r2SCAN+rVV10 predicts that AuInSe2 in Pccm has a heat of formation of -0.4 eV atom⁻¹. r²SCAN gives cubic CsO6Pt2 in Fd-3m, cubic a volume of 15 Å³/atom. r²SCAN gives orthorhombic lanthanum nickel carbide (LaNiC2) in Amm2, orthorhombic a volume of 14 Å³/atom. In experiments on Ca2MnO6W (P21/c), the ordered moment is 4.91 μB (for Mn, 1.9 K, neutron powder diffraction). r2SCAN+U gives rhombohedral Ca2MnO6W in R3, rhombohedral a maximum on-site magnetic moment of 4.13 Bohr magnetons, a μ_0M of 0.00 T and an energetic preference for ferromagnetism over the lowest-lying alternative ordering of -6 meV per magnetic atom. r²SCAN predicts that Ti4MoSi3 in I4/mcm has a heat of formation of -0.8 eV atom⁻¹. r2SCAN+rVV10 gives orthorhombic Ba2NiSb2 in Ibam, orthorhombic a total magnetic moment per atom of 0.0 μ_B/atom. r²SCAN predicts that monoclinic K2MoNb2O9 in Pm, monoclinic has a volumetric mass density of 4.58 g/cc and a cohesive energy of 5.82 eV atom⁻¹. Experimentally, LiBF4 (P3121) has a volume of 12.67 Å³/atom (200 K, diffraction). r²SCAN predicts that orthorhombic lithium fluoroborate (LiBF4) in F222, orthorhombic has a volume of 16 Å³/atom. r²SCAN predicts that rhombohedral Be3Co4 in R-3, rhombohedral has a volume of 9 Å³/atom. Experimentally, LaOPZn (P4/nmm) has a band gap of 1.5 eV (approximate). GGA-PBE predicts that rhombohedral LaOPZn in R-3m, rhombohedral has a calculated lowest direct bandgap of 1.14 eV. r2SCAN+rVV10 predicts that monoclinic BaBr2MoO3 in Cm, monoclinic has a volumetric mass density of 4.92 g/cc, a formation energy with respect to competing phases of 130 meV/atom and a cohesive energy of 4.98 eV atom⁻¹. r²SCAN gives tetragonal Ba3O2Si in P-42m, tetragonal a volume of 26 Å³/atom.